DFT results

We ran LDA on a (110) slab of intermetallic MnGa (slab thickness ca. 9 Å, Miller indices {100} in the underlying cubic lattice, Pt substitution at the outermost Ga positions) and found that its magnetic moment per atom is 1.43 μB/atom. We ran SCAN on calcite-type VBO3 (R-3c) and found that its magnetic moment per atom is 0.40 μB/atom. Measurements on it find a net moment of 0.362 μB/atom (from static magnetisation).